Calculated properties

Compound, Symmetry, Case, Method, Remark, Theoretical bandgap [eV], expt.
LaPd2Sb2, #129, -, rev-vdW-DF2, -, 0.00, "band gap 0 eV (a metal, no gap)"
Ta2NbC3, Immm, "(001) surface, 9.5 Å film", GGA-PBEsol, -, 0.00, -
Si2CGe(110) surface, #122, 8.8 Å film, LDA, doubtful: the gap is so narrow that the bands may be crossed or inverted, 0.05, -
In2GaAs3, #22, -, HSE06, -, 0.30, -
ε-molybdic oxide, -, "2D sheet, 2 layers", HSE06@PBE, -, 3.28, "bulk MoO3 (orthorhombic layered, Pnma): band gap 3.0 eV"
TiIrSi2, P21/m, "(001) surface, 12.0 Å film", r²SCAN+rVV10, -, 0.00, -
ordered Sc0.8Al0.2N, #139, -, GGA-PBE, doubtful: the gap is so narrow that the bands may be crossed or inverted, 0.07, -
ReSTe, #216, -, GGA-PBE, doubtful: the gap is so narrow that the bands may be crossed or inverted, 0.06, -